Task: estimate the PBEsol result for RuSeTe [P2₁3, No. 198].
Answer: formation enthalpy -0.41 eV atom⁻¹

Q: What does WC give for Al₆CoCu₂Ru [P3m1, No. 156] (remark: doubtful: it includes the strain energy of another functional's geometry)?
A: The formation enthalpy is -0.37 eV atom⁻¹.

Q: What does TM give for Al2In2BN2As3 [Pm] (remark: doubtful: it includes the strain energy of another functional's geometry)?
A: The formation enthalpy is -0.12 eV atom⁻¹.

Q: What does PBEsol give for BrI₅PbTh [Cc, No. 9]?
A: The formation enthalpy is -1.23 eV atom⁻¹.

Task: estimate the TM result for In₆Mg₂Sr [Immm, No. 71] (remark: doubtful: it includes the strain energy of another functional's geometry).
Answer: formation enthalpy -0.12 eV atom⁻¹

Q: What does MACE-MPA-0 (machine-learned potential) give for C₃Mo₂W₄ [Cm, No. 8]?
A: The formation enthalpy is -0.10 eV atom⁻¹.

Task: estimate the BEEF-vdW result for Cd₂CsO₈Ti₂Tl₃ [P-4, No. 81].
Answer: formation enthalpy -1.82 eV atom⁻¹

Q: What does PET-MAD-S 1.6 (machine-learned potential) give for PtF3 [P321]?
A: The formation enthalpy is -1.26 eV atom⁻¹.

Task: estimate the r2SCAN result for CaV2B6 [Immm].
Answer: formation enthalpy -0.62 eV atom⁻¹

Q: What does PBEsol give for Cu₄La₅Zn [P4/mmm, No. 123]?
A: The formation enthalpy is -0.11 eV atom⁻¹.

Task: estimate the r²SCAN+SOC result for CuSeTeTi₆ [P-6, No. 174].
Answer: formation enthalpy -0.52 eV atom⁻¹

Task: estimate the LDA result for AsAuTe [Cm, No. 8] (remark: doubtful: it includes the strain energy of another functional's geometry).
Answer: formation enthalpy -0.03 eV atom⁻¹

Task: estimate the PET-OMat-S+D3(BJ) (machine-learned potential) result for a sheet of ZrSn2S5Se [Cm] (1 layer).
Answer: formation enthalpy -0.75 eV atom⁻¹

Q: What does PET-OMat-S (machine-learned potential) give for Co₂GaIn₃Y₄ [Cm, No. 8]?
A: The formation enthalpy is -0.41 eV atom⁻¹.

Q: What does AM05 give for NaB6C [Amm2] (remark: doubtful: it includes the strain energy of another functional's geometry)?
A: The formation enthalpy is -0.07 eV atom⁻¹.

Task: estimate the MS0 result for stannic sulfide [I-42d, No. 122].
Answer: formation enthalpy -0.36 eV atom⁻¹
When SnS2 (P-3m1) is measured, the formation enthalpy is -153.6 kJ/mol (298 K).

Task: estimate the MACE-MPA-0 (machine-learned potential) result for Ba₂Cd [I4/mmm, No. 139].
Answer: formation enthalpy -0.24 eV atom⁻¹

Q: What does HSE06 give for Cs3RbGe2Cl6Br2 [Amm2]?
A: The formation enthalpy is -1.54 eV atom⁻¹.

Task: estimate the r2SCAN result for As₃B₅PSb [R3m, No. 160].
Answer: formation enthalpy -0.02 eV atom⁻¹

Task: estimate the PBEsol result for Al₄Co₂PtRu [R-3m, No. 166].
Answer: formation enthalpy -0.73 eV atom⁻¹

Q: What does r2SCAN give for Al₂CuPt₂Ti [P2/m, No. 10]?
A: The formation enthalpy is -0.54 eV atom⁻¹.

Q: What does HSE06 give for Lu3ScC3 [Cc]?
A: The formation enthalpy is -0.48 eV atom⁻¹.

Q: What does OFR2 give for CdCl₆IrRb [P312, No. 149] (remark: doubtful: it includes the strain energy of another functional's geometry)?
A: The formation enthalpy is -1.18 eV atom⁻¹.

Q: What does LDA give for Cu6Zn5Ge [P2/m] (remark: doubtful: it includes the strain energy of another functional's geometry)?
A: The formation enthalpy is -0.06 eV atom⁻¹.

Q: What does SevenNet-l3i5+D3(BJ) (machine-learned potential) give for a sheet of CdSbI [P21/m] (1 layer)?
A: The formation enthalpy is -0.32 eV atom⁻¹.

Task: estimate the r2SCAN result for HfP₄Sb₄ScZr₆ [Cm, No. 8].
Answer: formation enthalpy -1.28 eV atom⁻¹

Task: estimate the HSE06 result for CdGeK₂SSe₃ [Cm, No. 8].
Answer: formation enthalpy -0.91 eV atom⁻¹

Task: estimate the HSE06 result for C₂Hf₃Sn₂Zr [P3m1, No. 156] (remark: doubtful: it includes the strain energy of another functional's geometry).
Answer: formation enthalpy -0.87 eV atom⁻¹

Task: estimate the r2SCAN result for orthorhombic calcium zirconium trioxide.
Answer: formation enthalpy -3.60 eV atom⁻¹
In the lab, it shows a formation enthalpy of -1767 kJ/mol (298 K, Kubaschewski's thermochemical tables).

Q: What does WC give for Fe₃Pt₂ [I4/mmm, No. 139] (remark: doubtful: it includes the strain energy of another functional's geometry)?
A: The formation enthalpy is -0.13 eV atom⁻¹.

Q: What does PET-OMat-S (machine-learned potential) give for Mn₅Ta₄Ti [P4/mmm, No. 123]?
A: The formation enthalpy is -0.30 eV atom⁻¹.

Q: What does LDA give for a nanosheet of MnSe₄Sn [P2/m, No. 10] (1L) (remark: doubtful: it includes the strain energy of another functional's geometry)?
A: The formation enthalpy is -0.22 eV atom⁻¹.